In experiments on MgO (Fm-3m), the volume is 9.33 Å³/atom (diffraction). wurtzite MgO was studied in HSE06, where its volume equals 12 Å³ per atom.
Within r2SCAN, tetragonal CsZnTlCl4 in I4mm is found to have a ΔHf of -1.6 eV per atom.
Within PBEsol, tetragonal Fr2CsH3 in I4/mmm is found to have an elastic Debye temperature θD of 126.5 K.
Within PBEsol, CaSiF6 in Fm-3m (remark: without LO-TO splitting) is found to have a highest Γ-point phonon frequency of 698 cm-1.
tetragonal Ca2AgIn in P4/mmm was studied in LDA, where its mean density of states in a window of roughly ±0.2 eV centred on EF equals 0.685 states/eV per atom.
Within BEEF-vdW, Na2LiTl2Br5 in C2/m is found to have a ΔHf of -1.4 eV per atom.
Within PBEsol, tetragonal Ti2HfBi in P4/mmm is found to have an elastic stiffness coefficient c13 of 73.70 GPa, an elastic stiffness coefficient c33 of 195.6 GPa, an elastic stiffness coefficient c44 of 74.05 GPa and a ν_VRH of 0.294.
Within HSE06, ScAl2N3 in P-6m2 (-0.75% uniaxial strain along [1-100]) is found to have a calculated electronic band gap of 3.7 eV.